| Crystal | Symmetry | Method | Result | expt. |
|---|---|---|---|---|
| MnNpF$_6$ | No. 11 | r²SCAN | computed minimum vertical gap between the valence and conduction bands 1.23 eV | - |
| LuSBr | No. 59 | HSE06 | computed minimum vertical gap between the valence and conduction bands 3.84 eV | - |
| Ca$_2$Pb | No. 225 | HSE06 | computed minimum vertical gap between the valence and conduction bands 1.20 eV | Ca2Pb (Pnma): band gap 0.46 eV (temperature dependence of resistivity) |
| TlSc$_2$F$_7$ | No. 12 | HSE06 | computed minimum vertical gap between the valence and conduction bands 6.09 eV | - |
| CsAgMnO$_3$ | No. 11 | HSE06 | computed minimum vertical gap between the valence and conduction bands 3.30 eV; D$_{calc}$ 5.48 g/cc | - |
| Cs$_7$Co$_2$O$_6$(O$_2$)$_2$ | No. 69 | r²SCAN+U | computed minimum vertical gap between the valence and conduction bands 0.94 eV | - |
| Sr$_2$Be$_2$RuO$_7$ | No. 113 | r²SCAN | computed minimum vertical gap between the valence and conduction bands 0.97 eV | - |
| double perovskite NaBa$_2$IO$_6$ | - | r²SCAN | computed minimum vertical gap between the valence and conduction bands 3.26 eV | - |
| CsLiCl2 | P-4m2 | HSE06 | computed minimum vertical gap between the valence and conduction bands 6.82 eV | - |
| hexagonal BN | - | HSE06 | computed minimum vertical gap between the valence and conduction bands 5.92 eV | BN (hexagonal (h-BN), P63/mmc): smallest direct gap 6.4 eV (film, 300 K, photocurrent spectroscopy) |
| Cs2CO3 | P63/mmc | HSE06 | computed minimum vertical gap between the valence and conduction bands 4.89 eV | - |
| RbHg$_2$F$_3$ | No. 123 | HSE06 | computed minimum vertical gap between the valence and conduction bands 2.90 eV; D$_{calc}$ 6.74 g/cc; formation energy ΔE$_{cp}$ relative to the most competing phases 143 meV atom⁻¹ | - |